r²SCAN+DMFT at 600 K with a fixed double counting predicts that TiAg7 (Fm-3m) (double counting: fixed, bands: r2scan, kelvin: 600) has a share of the density of states projected onto magnetic ions at the poorer gap edge in dynamical mean-field theory (0 if there is no gap or a wide band sets it) of 0.00 %.
DFT-r2SCAN predicts that Cs₄Zn₃CrO₈ (P4̄) has a net spin moment of 0.00 μB per atom.
DFT-HSE06 gives Na4MgWO6 (C2) a theoretical bandgap of 5.08 eV.
DFT-r2SCAN predicts that Pa3Cr2Si3 (Cmcm) has a cell volume per atom of 19.0 Å³/atom.
DFT-r2SCAN gives magnesium dodecahydro-closo-dodecaborate (R3̄) a cell volume per atom of 9.5 Å³/atom.
r²SCAN+rVV10 gives PbO (Ibam) a cell volume per atom of 19.3 Å³/atom. Experiment gives PbO (P4/nmm) a volume of 19.64 Å³/atom (2 K, diffraction).
r²SCAN+rVV10 gives NbCo2CdP3 (P3m1) a density ρ of 6.85 g cm⁻³, an energy relative to the most stable decomposition products of 68 meV per atom, an atomization energy per atom of 4.66 eV atom⁻¹ and a DOS at the Fermi level of 0.54 per eV per atom.
the RPA on formation and cohesion (on r²SCAN's orbitals) predicts that Pd₄Al₃Ge (R3) has a formation energy from exact exchange plus RPA correlation (EXX+RPA) of -0.80 eV atom⁻¹ and a RPA atomization energy per atom of 4.27 eV atom⁻¹.
r²SCAN+rVV10 gives K₂NaLiNb₄O₈ (P3m1) a density ρ of 5.60 g cm⁻³, an energy relative to the most stable decomposition products of 6 meV per atom and an atomization energy per atom of 5.87 eV atom⁻¹.
r²SCAN+U gives CrRuTcO₆ (R3) a net spin moment of 0.33 μB per atom.
DFT-r2SCAN gives RbCr₃O₈ (C2/m) a net spin moment of 0.00 μB per atom.
DFT-r2SCAN predicts that YSc₄N₅ (R3̄m) has a formation energy from the elements of -2.10 eV atom⁻¹.
r²SCAN+rVV10 gives TiMnAuP (P4/nmm) (remark: the magnetic order is undecided) a largest local moment of 4.20 Bohr magnetons, a magnetic polarization J of 0.12 T, a magnitude of the spin polarisation P at the Fermi energy of 9 % and an energy by which FM order is favored over the best competing order of -2 meV per magnetic atom.
r²SCAN+rVV10 predicts that gamma-sodium aluminate has a shear modulus G of 42 GPa and an E-modulus of 108 GPa.
r²SCAN+DMFT at 600 K with a fixed double counting, paramagnetic predicts that CrSn (R3) (double counting: fixed, bands: r2scan, kelvin: 600) has a DMFT-calculated electronic gap of the paramagnet of 0.0 eV, a long-time local moment from DMFT of 4.00 Bohr magnetons and an equal-time local moment from DMFT of 4.15 Bohr magnetons.
DFT-r2SCAN gives MoMnFe (P4₁22) a cell volume per atom of 13.2 Å³/atom.
DFT-r2SCAN predicts that KNiO₂ (P1̄) has a density ρ of 3.66 g cm⁻³, an energy relative to the most stable decomposition products of 35 meV per atom and an atomization energy per atom of 4.12 eV atom⁻¹.
r²SCAN+U gives Cu₃VO₃ (P3̄) a cell volume per atom of 11.2 Å³/atom.
DFT-HSE06 gives lithium iron nitride (Ibam) a theoretical smallest direct gap of 3.37 eV, a density ρ of 3.11 g cm⁻³ and an energy relative to the most stable decomposition products of -96 meV per atom.
r²SCAN+U gives NiTiMoO₆ (P4̄2₁m) a density ρ of 5.19 g cm⁻³ and an energy relative to the most stable decomposition products of 42 meV per atom.
r²SCAN+U predicts that Mg₇V₅O₁₂ (Cm) has a B_0 of 174 GPa.
DFT-r2SCAN predicts that K₂GeH₆ (Fm3̄m) has a mass loss as H₂ in the first decomposition step of 1.29 %.
r²SCAN+rVV10 gives CuInXeBr₄ (I4̄) a cell volume per atom of 34.1 Å³/atom.
r²SCAN+rVV10 predicts that SrAl₂F₈ (Cmmm) has a shear modulus G of 48 GPa and an E-modulus of 120 GPa.
r²SCAN+rVV10 predicts that Fe₄SnSe₃S₂ (P1) has a largest local moment of 3.01 Bohr magnetons and an energy by which FM order is favored over the best competing order of -343 meV per magnetic atom.
r²SCAN+rVV10 predicts that silver sulfide (P1) (treated as non-magnetic) has a cell volume per atom of 20.6 Å³/atom. In the lab, Ag2S (P21/c) shows a volume of 17.97 Å³/atom (diffraction).
DFT-r2SCAN gives YScMnNiIr (P2/c) (treated as non-magnetic) a formation energy from the elements of -0.32 eV atom⁻¹.
a fit to the RPA's screening (on r²SCAN's bands) predicts that chalcopyrite CdSiAs2 (I-42d) has a screening parameter of 1.20 Å⁻¹.
DFT-r2SCAN predicts that cubic BaOsO₃ (treated as non-magnetic) has a B_0 of 202 GPa.
r²SCAN+rVV10 gives VCr₂CoAs₃ (C2/m) a net spin moment of 0.57 μB per atom.
DFT-r2SCAN gives aluminum phosphate (Cc) a theoretical bandgap of 5.98 eV. Experiment gives AlPO4 (phase not stated) an optical gap of 8.1 eV.
DFT-r2SCAN gives BiCr₂O₅ (P2₁/c) a largest local moment of 2.31 Bohr magnetons, a magnetic polarization J of 0.00 T and an energy by which FM order is favored over the best competing order of -10 meV per magnetic atom.